Formula, Symmetry, System, Method, Result, measured
SnNbO3F, "Cc, no. 9", (100) facet, r2SCAN meta-GGA, surface energy per unit area 0.5 J/m^2, -
SnTaO4, "C2/c, no. 15", -, r²SCAN+rVV10, volume 13 Å3/atom, -
CuSiP2, I-42d, -, derived from VASP (r²SCAN) and from the RPA on formation and cohesion (on r²SCAN's orbitals), abs(ΔE_f(RPA) − ΔE_f(DFT)) 0.07 eV per atom, -
In2IrO5, P-1, -, r2SCAN meta-GGA, D_calc 8.31 g/cm3; E_compound − E_competing phases 177 meV per atom; cohesion energy 4.60 eV per atom, -
Zr8O3N2, "C2/m, no. 12", -, r2SCAN meta-GGA, D_calc 6.93 g/cm3; E_compound − E_competing phases 56 meV per atom; cohesion energy 6.83 eV per atom; density of states at the Fermi energy 0.30 per eV per atom, -
Cs4BiCu6SbF22, Pm, -, r²SCAN+U, heat of formation -2.3 eV per atom, -
AcCoNi2, "R-3m, no. 166", (0001) facet, DFT (PBEsol), electron work function 2.2 eV, -
MnCoNiAl, "Pmmm, no. 47", -, r2SCAN meta-GGA, magnetic moment per atom 1.2 μ_B/atom, "MnCoNiAl (alloy, Pm-3m): saturation moment per atom = 1.225 μB (magnetometry)"